Compound; Symmetry; System; Theory; Remark; Result; observed
Mo2SnPbO8; P21; -; HSE06 hybrid DFT; -; V/N 17.8 A^3/atom; -
NbRu₇; #42; -; optB88-vdW; -; DOS within ~0.2 eV of EF 0.872 states/eV per atom; -
IrLaSb₂; #129; -; DFT (PBEsol); -; lowest zone-centre optic mode frequency (negative when imaginary) 60.38 cm-1; -
Pt₂S₇Sn₂Te; #8; -; r2SCAN meta-GGA; -; V/N 23.3 A^3/atom; -
IrSr₂Zn; #160; -; optB86b-vdW; doubtful; average band velocity magnitude at EF 3.768 10⁵ m/s; -
BeS (beryllium monosulfide); #164; (0001) biaxial strain, ε∥ = -3%, ε⊥ = 0; r2SCAN+D3(BJ); -; "strain energy 21.09 meV atom⁻¹; mean in-plane normal stress in the tension-positive convention -7.713 GPa"; -
Ca2HgO3; R-3m; -; MACE-MPA-0 (machine-learned potential); -; V/N 16.4 A^3/atom; -
AsInSSn; #160; -; PET-OMat-S (machine-learned potential); without LO-TO splitting; maximum zone-center phonon frequency (no LO-TO splitting) 220 cm-1; -
La₂O₃ (lanthanum sesquioxide); #167; -; HSE06 hybrid DFT; -; calculated VBM–CBM gap 5.24 eV; La2O3 (P-3m1): band gap 6.0 eV (approximate)
Ba₂Cl₂FH; #115; -; DFT (PBEsol); -; static dielectric constant ε0 8.9; -
NbRh3; Pm-3m; -1% biaxial strain in the (111) plane; PET-OMat-S (machine-learned potential); without LO-TO splitting; maximum zone-center phonon frequency (no LO-TO splitting) 223 cm-1; -
Hf2NiAl; Pmm2; -; HISS; -; calculated VBM–CBM gap 0.00 eV; -
Pt5S3Se5Te2; P3m1; -; HSE06+D3(BJ); doubtful: it relaxed to a cell whose proportions differ from the given one's by over 8%; heat of formation -0.45 eV atom⁻¹; -
SeTa₃; #223; -; HSE06 hybrid DFT; -; DOS within ~0.2 eV of EF 0.397 states/eV per atom; -
BaCuTe₂; #119; -; WC; -; V/N 29.2 A^3/atom; -
HgI₄Pb₂; #12; -; DD-RSH-CAM; -; calculated lowest direct bandgap 3.307 eV; -
FeP (iron(III) phosphide); #63; -; PET-MAD-S 1.6 (machine-learned potential); -; lowest zone-centre optic mode frequency (negative when imaginary) 48.53 cm-1; -
Ga₄S₅Se₃; #1; +1.2% (001) biaxial strain; DD-RSH-CAM; -; calculated VBM–CBM gap 2.19 eV; -
Cu2GeTe3; Imm2; -0.75% uniaxial strain along [001]; HISS; -; V/N 26.7 A^3/atom; -
Zn3WN4; I-42m; -; HSEsol; -; calculated VBM–CBM gap 3.22 eV; Zn3WN4 (Pmn21): band gap 4.0 eV (powder, diffuse reflectance)
BC₂GaK₂; #12; -; SG4; -; heat of formation 0.48 eV atom⁻¹; -
Al₂CuRu; #160; -; HSE06 hybrid DFT; -; V/N 13.9 A^3/atom; -
Ca₄FeN₂NiPt₂; #139; -1.6% (001) biaxial strain; DFT (PBEsol); -; lowest zone-centre optic mode frequency (negative when imaginary) 37.62 cm-1; -
AlO₃Sb; #160; -; r2SCAN meta-GGA; -; "calculated density 5.723 g/cm³; mean distance to the closest neighbouring atom 1.890 Å; a 5.397 Å; c lattice constant 6.789 Å; average distance from the Sb site to its 6 nearest neighbors 2.440 Å"; -